Simulation summary

Al4C2SeS (P3m1) / r2SCAN meta-GGA / density: 3.06 g/cm³ / energy above competing phases: -11 meV/atom / cohesive energy: 5.04 eV/atom
Y4In4O11 (P1) / r2SCAN's bands fitted to HSE06's (with spin-orbit coupling) / band gap of the bands used, in HSE06 with spin-orbit coupling: 2.31 eV
CsCl-type VFe / r2SCAN meta-GGA / volume: 12.6 Å³/atom [experimental value: volume 12.32 Å³/atom (diffraction)]
ordered In0.5Al0.5Sb (P-4m2) / strained cells' levels (r2SCAN, without spin-orbit coupling) / electrons' deformation potential: 7.0 eV